Simulation summary

crystal	space group	system	functional	remark	result	lab value
CsBr3	R-3m	(11-20) surface, 6.4 Å film	PET-MAD-S 1.6 (machine-learned potential)	-	γ_surf 0.1 J/m²	-
BaRh2GaAs	I4mm	(100) surface, 8.4 Å film	HSE06 hybrid DFT	-	theoretical bandgap energy 0.0 eV	-
Au4Ag2Cd3	C2/m	-	r2SCAN meta-GGA	-	density of states within about 0.4 eV of the Fermi energy 0.263 states/eV per atom	-
Cr4Mo2TaV	P-4m2	-	r2SCAN meta-GGA	-	mean atomic volume 13 Å3/atom	-
Ga2Mg5Bi	I4/mmm	-	HSE06 hybrid DFT	doubtful: it includes the strain energy of another functional's geometry	excess enthalpy over a mechanical mixture of Pm-3m GaBi3 and Pm-3m GaMg3 -24.07 meV per atom	-
Co2GaY2	P4/mbm	neutral missing yttrium atom, supercell of 30 atoms	r2SCAN meta-GGA	-	density of states within about 0.4 eV of the Fermi energy 0.730 states/eV per atom; spin polarisation in the vicinity of the Fermi level -27.91 %; total magnetization of the cell 13.98 μ_B; maximum local spin moment 1.737 μ_B	-
Mg3ZrIr4	P4/mmm	Pt substituting for Ir, 1 in 16	DFT (PBEsol)	-	energy of substitution -1.0 eV	-
C4MoNb2Ti	I-4m2	-	PET-MAD-S 1.6 (machine-learned potential)	-	lowest optical phonon frequency at Γ (imaginary shown as negative) 57.29 cm^-1	-
Pd5V	Cmmm	-	PET-OMat-S (machine-learned potential)	-	mean atomic volume 15 Å3/atom	-
Mg3SnZn8	P3m1	neutral magnesium antisite on the zinc site (site 2 of 4), supercell of 36 atoms	r2SCAN meta-GGA	-	mean outward displacement of first-shell atoms from the defect site 0.046 Å; maximum host-atom displacement 0.105 Å	-
MoNbS3Se	Cm	bismuth-for-selenium substitution (next to 3 Mo), on 1 of 6 sublattice sites	rVV10	doubtful: two programs disagree under rVV10	total magnetization of the cell 0.000 μ_B	-
Al2C2CrV3	P3m1	-	DFT (PBEsol)	-	lowest optical phonon frequency at Γ (imaginary shown as negative) 109.6 cm^-1	-
Ge2PdYZn	I-4m2	antimony-for-germanium substitution, on 1 of 10 sublattice sites	SevenNet-l3i5 (machine-learned potential)	-	energy of substitution 0.4 eV	-
1T-PtSe2	P-3m1	Ti substituting for Pt, 1 in 9	r2SCAN+rVV10	-	density of states within about 0.4 eV of the Fermi energy 0.178 states/eV per atom	-
BiO2	P-1	Ir substituting for Bi (6-fold site), 1 in 12	CAM-B3LYP	doubtful	theoretical max. energy gap near E_F 3.675 eV	undoped BiO2 (C2/c): optical gap 2.0 eV (at an unstated temperature)
ScOBr	Pmmn	sheet, 1 layer	r2SCAN+D3(BJ)	-	directionally averaged hole effective mass (harmonic mean) 1.116 mₑ	-
Ca2Pd3Si	R-3m	Ge substituting for Si, 25% Ge	r2SCAN+SOC	-	density of states within about 0.4 eV of the Fermi energy 0.344 states/eV per atom	-
BIr6Zr2	Fm-3m	(111)-oriented surface, 18.6 Å thick film	HSEsol	-	theoretical bandgap energy 0.0 eV	-
Mo3S5Te	Cm	2D slab, N = 2 layers	optB86b-vdW	doubtful	electron affinity (EA) 3.8 eV	-
GeSi2SnZr6	Amm2	-	MACE-MPA-0 (machine-learned potential)	-	mean atomic volume 20 Å3/atom	-
Nb6MoSn	Pm-3	As substituting for Sn, 1 in 4	DFT (PBEsol)	-	density of states within about 0.4 eV of the Fermi energy 0.747 states/eV per atom	-
SrSnS2F	P4/nmm	(100) surface, 7.8 Å film	r2SCAN+SOC	-	valence band maximum below the vacuum level 5.3 eV	-
Ga2Mg	-	(0001) thin film, approx. thickness 10 Å, Sn instead of the outermost Ga	DFT-LDA	-	density of states within about 0.2 eV of the Fermi energy 0.425 states/eV per atom	-
N7Sc5Y2	C2/m	(001)-oriented surface, 14.3 Å thick film	DFT (PBEsol)	-	theoretical bandgap energy 0.2 eV	-